Calculated properties

When CdI2-type PdTe2 (+2% uniaxial strain along [11-20]) is calculated with rev-vdW-DF2, the density of states within about 0.2 eV of the Fermi level is 0.514 states/eV per atom, the mean Fermi velocity is 6.206 10⁵ m/s, the energy relative to the unstrained cell is 2.415 meV/atom and the uniaxial stress, positive in tension is 1.497 GPa.

When Ca3NiAl3Si2 [P-62m] is calculated with SCAN, the volume is 19 Å³/atom.

We ran HSE06 on K2SiP2 [Ibam] and found that its theoretical band gap is 2.0 eV.

When W2CuPt [P4/mmm] is calculated with PET-MAD-S 1.6 (machine-learned potential), the elastic constant C44 is 120.0 GPa and the Poisson's ratio (Hill average) is 0.374.

We ran vdW-DF-cx on SrCuIn [C2/m] (on the lattice of SrAgIn) and found that its density of states within about 0.2 eV of the Fermi level is 0.567 states/eV per atom.

When MgRb2I3Cl [Immm] is calculated with r2SCAN (remark: doubtful: the cell and its end members may not have kept one structure), the energy of mixing from Rb2MgI4 and Rb2MgCl4 in the I4/mmm structure is -13.51 meV/atom.

When NiRhNb [I4mm] is calculated with PBEsol (remark: without LO-TO splitting), the highest zone-center phonon frequency is 236 cm-1.

We ran PBEsol+SOC on Co2RhTi3 [P4/mmm] and found that its theoretical band gap is 0.0 eV.

We ran LDA on Ga2TiMg [P4/mmm] and found that its density of states within about 0.2 eV of the Fermi level is 0.383 states/eV per atom and its mean Fermi velocity is 5.195 10⁵ m/s.

In experiments on InS (orthorhombic, Pnnm), the band gap is 1.9 eV. We ran HSE06+D3(BJ) on InS [C2/m] and found that its theoretical band gap is 1.6 eV.

As measured, unstrained MgO (Fm-3m) has a volume of 9.34 Å³/atom (296 K, diffraction). We ran rigid-ion Morse (force field) on MgO (+0.75% uniaxial strain along [111]) and found that its volume is 10 Å³/atom.

We ran HSE06 on FeB [Cmcm] (+2.4% biaxial strain in the (001) plane) (remark: doubtful: the cells may be in different spin or electronic states, so their differences needn't come from the stated change) and found that its lowest optical phonon at the zone centre (negative if imaginary) is 116.7 cm⁻¹.

When MgZnCdO3 [P1] is calculated with SOGGA, the volume is 13 Å³/atom.

We ran GFN1-xTB (tight binding) on AlIn2P2As [I-4m2] (+1.6% biaxial strain in the (001) plane, other dimensions held) (remark: without LO-TO splitting) and found that its highest zone-center phonon frequency is 338 cm-1.

We ran MS2 on RhNaSe2 [P-3m1] and found that its hole mass (harmonic mean over directions) is 1.710 m_e.

We ran HLE16 on ZrBaAs2O8 [P-3m1] and found that its hole mass (harmonic mean over directions) is 2.628 m_e.

We ran PET-OMAD-S (machine-learned potential) on ZrScN2 [P4/mmm] (-0.5% uniaxial strain along [110]) and found that its lowest optical phonon at the zone centre (negative if imaginary) is 246.9 cm⁻¹.

When Al3Pd2Ag2 [Imm2] is calculated with r2SCAN+D3(BJ) (remark: doubtful: the cell and its end members may not have kept one structure), the energy of mixing from Ag4Al3 and Pd4Al3 in the Immm structure is -29.65 meV/atom.

When Zn2NiAg [P4/mmm] is calculated with SOGGA, the lowest optical phonon at the zone centre (negative if imaginary) is 121.7 cm⁻¹.

We ran HSE06 on TaW2B6 [R-3m] and found that its density of states within about 0.2 eV of the Fermi level is 0.243 states/eV per atom.

When BiSAt [P2_1/m] is calculated with HSE03, the theoretical smallest direct gap is 2.121 eV.

We ran HSE06 on GaIn3Sb4 [P-4m2] and found that its elastic Debye temperature is 220.0 K.

We ran optB88-vdW on Ir2CaSiP [I4mm] and found that its volume is 17 Å³/atom.

When Al2CuTi [P4/mmm] is calculated with PET-OMat-S (machine-learned potential), the shear modulus (Hill average) is 70.62 GPa, the Young's modulus (Hill average) is 175.6 GPa, the elastic constant C11 is 186.1 GPa, the elastic constant C12 is 71.13 GPa, the elastic constant C13 is 84.02 GPa and the elastic constant C33 is 174.9 GPa.

We ran LDA on Be2Si2P3As [C2] and found that its hole mass (harmonic mean over directions) is 0.283 m_e.

When SrLiO2 [P4/mmm] is calculated with r2SCAN+D3(BJ)-ATM, the density of states within about 0.2 eV of the Fermi level is 0.844 states/eV per atom, the mean Fermi velocity is 2.395 10⁵ m/s, the Drude plasma energy (mean over directions) is 3.682 eV, the Drude plasma energy (in the basal plane) is 4.483 eV, the resistivity times mean free path, ρλ (mean over directions) is 10.75 10⁻¹⁶ Ω m² and the resistivity times mean free path, ρλ (in the basal plane) is 7.366 10⁻¹⁶ Ω m².

We ran r2SCAN on Nb3Au [P4/mmm] and found that its lattice constant a is 3.378 Å, its lattice constant c is 6.253 Å, its density is 11.07 g/cm³ and its mean distance to the nearest neighbour is 2.834 Å.

We ran r2SCAN+SOC on Mo3Ti3C4N2 [P4mm] and found that its density of states within about 0.4 eV of the Fermi level is 0.464 states/eV per atom.

When MnTa3 [Cmmm] is calculated with PBEsol+DMFT, the largest lasting moment of a d shell in the paramagnet is 0.501 μB, the largest instantaneous moment of a d shell is 2.061 μB and the mass enhancement of the quasiparticles is 1.212.

When AgLiO2 [C2/m] is calculated with SCAN, the formation energy is -1.0 eV/atom.

When Ti4PAsBiSb [P2/m] (+3% biaxial strain in the (001) plane) is calculated with r2SCAN, the theoretical band gap is 0.0 eV.

When CdKCl2Br [P4/mmm] is calculated with rSCAN, the mean electron effective mass is 0.25 m_e.